{"formula": "intermetallic ScNi₄Sn", "sg": "F4̄3m", "case": "compare: elements", "xc": "LDA", "volume in LDA [Å³ per atom]": 12.72, "formation energy in LDA [eV per atom]": -0.469, "experiment": "volume 13.67 Å³/atom (diffraction)"}
{"formula": "Na₂IrN (sodium iridium nitride)", "sg": "P3₁12", "xc": "HSE06", "calculated least direct gap [eV]": 0.15, "calculated band gap with spin-orbit coupling [eV]": 0.00}
{"formula": "HP-clinoenstatite MgSiO₃", "xc": "r2SCAN", "volume [Å³/atom]": 10, "experiment": "MgSiO3 (Pbca): volume 10.42 Å³/atom (diffraction)"}
{"formula": "Mg6NbSb2N9", "sg": "C2/m", "xc": "the study of doping limits (r²SCAN+rVV10, against HSE06's band edges)", "p-type doping limit above the valence-band top [eV]": 1.04, "n-type doping limit below the conduction-band bottom [eV]": 1.31, "lower doping limit [eV]": 1.04}
{"formula": "intermetallic Ir₂Pt₃", "sg": "R3̄m", "xc": "r2SCAN", "volume [Å³/atom]": 15}
{"formula": "La2GdHfO5N", "sg": "Cmc21", "xc": "r2SCAN", "shear modulus [GPa]": 52, "Young's modulus [GPa]": 139}
{"formula": "tetragonal HfO₂", "xc": "PBE0", "volume [Å³/atom]": 11, "experiment": "HfO2 (P21/c): volume 11.53 Å³/atom (diffraction)"}
{"formula": "Sc₇C₅ (scandium carbide)", "sg": "C2/m", "xc": "r²SCAN+rVV10", "remark": "the magnetic order is undecided", "largest atomic moment [μB]": 0.03, "magnetisation [T]": 0.03, "size of the spin polarisation at Fermi level [%]": 47}
{"formula": "Co7Ge2", "sg": "P-3m1", "case": "(10-10) surface", "xc": "r2SCAN", "surface energy [J/m2]": 2.1}
{"formula": "Mg₅InGa₆Al₃Te₂₀", "sg": "C2", "xc": "r2SCAN", "volume [Å³/atom]": 33}
{"formula": "intermetallic Mn₈Ir₉Au₅Al₄", "sg": "Cmmm", "xc": "r2SCAN", "net magnetic moment [μB/atom]": 0.0}
{"formula": "BeWO4", "sg": "I-4", "xc": "r²SCAN+rVV10", "shear modulus [GPa]": 11, "Young's modulus [GPa]": 21}
{"formula": "CsTi2As2O", "sg": "Pmmn", "xc": "r2SCAN", "density [g/cm³]": 3.91, "energy above competing phases [meV/atom]": 142, "cohesive energy [eV/atom]": 4.52, "states at Fermi level [per eV per atom]": 0.12}
{"formula": "CdSiTe₃", "sg": "P4₂/mnm", "xc": "G0W0@r²SCAN (with r²SCAN's spin-orbit coupling added)", "calculated least direct gap by G0W0 with spin-orbit coupling [eV]": 2.15, "calculated excess of the least direct gap over the band gap by G0W0 with spin-orbit coupling [eV]": 0.04}
{"formula": "Ca₃₆RhN₁₁Te₁₈", "sg": "P321", "xc": "HSEsol", "net magnetic moment [μB/atom]": 0.0}
{"formula": "Sr₅V₃O₁₃ (strontium vanadium oxide)", "sg": "P6̄", "xc": "HSE06", "calculated least direct gap [eV]": 3.78, "calculated band gap with spin-orbit coupling [eV]": 3.74}